When ZrO₂ (P4₂/nmc) is calculated with r2SCAN, the calculated energy gap is 4.56 eV. When it is measured, the band gap is 5.8 eV (tetragonal).
We ran optB86b-vdW on the C40 CrSi₂ (0001) surface (P6₂22) (8.4 Å slab) and found that its work function Φ is 4.39 eV. Measurements on CrSi2 (P6222) find a work function of 3.78 eV.
When SbSI (Pnma) is calculated with PBE+D3(BJ), the heat of formation is -0.54 eV/atom. When SbSI (phase not stated) is measured, the formation enthalpy is -25.4 kcal/mol, or -0.367 eV/atom (vapour pressure measurement).
We ran PBE on Al₂GaInN₄ (R3m) and found that its a is 3.246 Å and its length of lattice vector c is 32.12 Å.
When the (111) surface of Ag3Zn (Pm-3m) (6.9 Å film) is calculated with PBEsol, the D(E) averaged from about 0.2 eV below to about 0.2 eV above EF is 0.326 states/eV per atom.
When brookite TiO₂ (Pbca) is calculated with PBE, the average volume per atom is 11.0 Å³/atom. Experiment gives it a volume of 10.72 Å³/atom (diffraction).
When the BiAsO₄ (001) surface (I4₁/a) (5.9 Å slab) is calculated with PBE, the E_surf is 0.41 J m-2.
When the (11-20) surface of SnPbGe2 (R3m) (6.7 Å film) is calculated with PBE, the E_surf is 0.54 J m-2.
When the ZnMn (110) surface (Pm-3m) (10.4 Å slab) is calculated with PBEsol, the E_surf is 1.87 J m-2.
We ran PBEsol on Cd₃S₂Se (Cm) and found that its a is 15.45 Å, its b-axis lattice constant is 4.188 Å, its length of lattice vector c is 9.959 Å and its cell angle beta (conventional cell) is 105.3 deg.
When Li2MgMn3O8 (R-3m) is calculated with PBEsol, the maximum spin magnetic moment on a single atom is 2.766 μ_B. Experiment gives Li2MgMn3O8 (cation-ordered cubic spinel, P4332) an ordered moment of 3 μB (powder, for Mn, 1.8 K, SQUID magnetisation isotherm up to 7 T).
We ran r2SCAN on a neutral vacancy in BC8 Si (supercell of 32 atoms) and found that its mean outward relaxation of the nearest neighbours around the defect is -0.377 Å and its largest atomic shift in the host crystal is 1.122 Å.
When the SnMn₂Ti (100) surface (Ama2) (8.8 Å slab) is calculated with PW91 (remark: doubtful), the work function Φ is 3.95 eV.
We ran LDA on the (11-20) surface of RhCo (P-6m2) (9.2 Å film) and found that its D(E) averaged from about 0.2 eV below to about 0.2 eV above EF is 1.744 states/eV per atom, its DOS spin polarization near EF is -19.51 % and its maximum spin magnetic moment on a single atom is 1.860 μ_B.
We ran PBEsol on a Ge-for-B substitution in Al₃BN₄ (Cmc2₁) (on 1 of 8 sublattice sites) (remark: doubtful: it includes the strain energy of another functional's geometry) and found that its ΔE_sub is 3.07 eV.
When the (100) surface of HfZrN (Pmn21) (4.9 Å film) is calculated with PBE, the D(E) averaged from about 0.2 eV below to about 0.2 eV above EF is 0.899 states/eV per atom.
We ran r2SCAN on rock salt AgCl and found that its average volume per atom is 21.3 Å³/atom. As measured, AgCl (Fm-3m) has a volume of 21.33 Å³/atom (diffraction).
When the neutral Mn vacancy in MnS (R-3m) (28-atom cell, Mn-rich growth conditions) is calculated with PET-OMat-S (machine-learned potential), the formation energy is -0.01 eV.
We ran PET-OMat-S (machine-learned potential) on Fe6SnGe2Si3 (P3m1) and found that its bulk modulus B is 147 GPa.
We ran r2SCAN on Pb substituting for Ga in Ga2S2Te (I41md) (1 in 12) and found that its total spin magnetic moment of the cell is 1 μ_B and its maximum spin magnetic moment on a single atom is 0.205 μ_B.
When the wurtzite AlN (10-10) surface (P6₃mc) (16.2 Å slab) is calculated with HSE06+D3(BJ)-ATM, the calculated direct gap Eg,dir is 4.093 eV. As measured, bulk AlN (wurtzite, P63mc) has a band gap of 6.2 eV (300 K, direct).
We ran MACE-MPA-0 (machine-learned potential) on a Ta-for-Nb substitution in WNbS₄ (P-6m2) (on 1 of 4 sublattice sites) (remark: doubtful: it includes the strain energy of another functional's geometry) and found that its ΔE_sub is -0.27 eV.
We ran r2SCAN on Sn₂Si₇Ge (Cm) and found that its calculated energy gap is 0.47 eV.
We ran MACE-MPA-0 (machine-learned potential) on the (100) surface of TiAu2 (I4/mmm) (3.4 Å film) and found that its E_surf is 1.34 J m-2.
We ran SevenNet-l3i5 (machine-learned potential) on Co₄FeMn₃P₄ (Pm) and found that its bulk modulus B is 142 GPa.
When SnHfGe₂O₈ (Cm) is calculated with LDA, the calculated energy gap is 2.01 eV.
When the (001) surface of MnS2 (Fd-3m) (7.0 Å film) is calculated with PBEsol, the work function Φ is 5.45 eV.
When the (101) surface of Zr2Si (I4/mcm) (8.2 Å film) is calculated with SevenNet-l3i5 (machine-learned potential), the E_surf is 1.70 J m-2.
When the neutral Ge vacancy in GeSi₇ (R3) (32-atom cell, Si-rich growth conditions) is calculated with PBEsol, the formation energy is 2.61 eV.
When the neutral In vacancy (next to 2 In and 6 Ta) in In₅Ta₆ (P6₃/mmc) (44-atom cell, Ta-rich growth conditions) is calculated with PBE, the formation energy is 2.17 eV.
When the Na₂S (110) surface (Fm-3m) (15.8 Å slab) is calculated with PBE, the electron affinity χ is 2.22 eV.
We ran PBEsol on a Ge-for-Al substitution in AlGaIr₄Be₂ (R-3m) (on 1 of 4 sublattice sites) (remark: doubtful: the average over energy may be far from the value at the Fermi level itself, and can even change the other way) and found that its D(E) averaged from about 0.4 eV below to about 0.4 eV above EF is 0.245 states/eV per atom.